Simulation summary

According to DFT-PBEsol, C15 V2Zr (#227) (under biaxial strain of +0.5% in the (110) plane) has a calculated density of 6.711 g/cc, an average distance from each atom to its closest neighbor of 2.701 Å, a shortest center-to-vertex distance in the V coordination polyhedron of 2.543 Å, a maximum first-shell bond length around vanadium of 2.577 Å and a strain component in the direction normal to (110) of -0.852 %. Experiment gives unstrained V2Zr (Fd-3m) a density of 6.4 g/cm³.
According to SevenNet-0 (machine-learned potential), VZrN2 (#123) has a formation energy per atom of -1.2 eV/atom.
At the PET-OMat-S (machine-learned potential) level, NiCo2FeB4 (#38) shows a lowest optical phonon frequency at Γ (imaginary shown as negative) of 171.0 cm⁻¹.
At the PET-OMat-S (machine-learned potential) level, TiHf3N2 (#9) shows a bulk modulus B0 of 187 GPa.
According to DFT-PBE, In4AsSb3 (P3m1) (on the lattice of Ga4AsSb3) has an average distance from each atom to its closest neighbor of 2.623 Å and an average distance from the In site to its 4 nearest neighbors of 2.645 Å.
At the GFN1-xTB (tight binding) level, SnSi4C5 (#160) (+6.75% [1-100]/[0001] shear strain) shows a theoretical bandgap energy of 1.6 eV.
According to DFT-r2SCAN, SnRuSr2O6 (#87) (under biaxial strain of +1.6% in the (001) plane) has a maximum local spin moment of 1.500 μB.
At the PBEsol+U level, Ti2SrBaO6 (#123) shows a volume per atom of 13 A^3/atom.
At the PBEsol+U level, HfO2 (P42/mnm) (on the lattice of TiO2) shows a harmonic mean of the directional hole effective masses of 1.843 m₀.
According to DFT-PBEsol, TiZrSiGe (#6) (at p = 12 GPa) has a maximum first-shell bond length around germanium of 3.188 Å and a volume change of -7.987 %.
At the DFT-PBEsol level, BiGaFe3Cr3 (#6) ([100] axis strained by -4.5%, remaining dimensions unchanged) (remark: doubtful) shows a strain energy per atom of 21.22 meV/atom.
At the DFT-r2SCAN level, Nb2SrO6 (#123) (under biaxial strain of +2.25% in the (001) plane) shows a theoretical Eg^dir of 2.584 eV. In the lab, unstrained Nb2SrO6 (P21/c) shows a band gap of 4.18 eV (powder, UV-vis diffuse reflectance absorption edge).
According to GW (G0W0@PBE), AlAuCl4 (#12) (at p = 4 GPa) has a theoretical Eg^dir of 3.407 eV.
At the HSE06@PBE level, AlGa3B2N6 (#38) (at p = 1 GPa) shows a theoretical Eg^dir of 3.350 eV.
At the CHGNet 0.3.0 (machine-learned potential) level, Ca2PI (R-3m) (+1.2% uniaxial strain along [11-20]) shows a volume per atom of 30 A^3/atom. In the lab, unstrained Ca2PI (R-3m) shows a volume of 29.75 Å³/atom (diffraction).
At the DFT-PBE level, NiAs-type BaO (P63/mmc) (+1% biaxial strain in the (0001) plane) shows a strain component in the direction normal to (0001) of -0.353 %.
At the GFN1-xTB (tight binding) level, 33R-SiC shows a theoretical Eg^dir of 3.034 eV. Measurements on SiC (cubic, F-43m) find a smallest direct gap of 6.0 eV (300 K).
At the PET-MAD-S 1.6+D3(BJ) (machine-learned potential) level, WZnBa2O6 (#225) (-2.4% axial strain in the [110] direction) shows a volume per atom of 13 A^3/atom. Measurements on unstrained WZnBa2O6 (Fm-3m) find a volume of 13.37 Å³/atom (diffraction).
At the DFT-PBE level, CuNi3MgP10 (#160) shows a volume per atom of 17 A^3/atom.
At the DFT-PBE level, FeTiH2 (#65) (Cmmm starting structure) shows a density of states within about 0.2 eV of the Fermi energy of 0.659 states/eV per atom, a spin polarization near EF of -8.68 % and a maximum local spin moment of 0.545 μB.
At the DFT-r2SCAN level, ZrMgO3 (#99) shows a volume per atom of 14 A^3/atom.
At the HSE06@PBE level, ZnSn2O3 (#12) (under biaxial strain of +2% in the (001) plane) shows a theoretical bandgap energy of 1.9 eV.
According to PET-MAD-S 1.6+D3(BJ) (machine-learned potential), AlBNP (#187) has a lowest optical phonon frequency at Γ (imaginary shown as negative) of 48.14 cm⁻¹.
At the vdW-DF2 level, Zn6WTi (#123) (+3% biaxial strain parallel to (001), zero out-of-plane strain) shows a density of states within about 0.2 eV of the Fermi energy of 0.447 states/eV per atom, a strain energy per atom of 15.42 meV/atom and a mean biaxial stress (tension positive) of 5.986 GPa.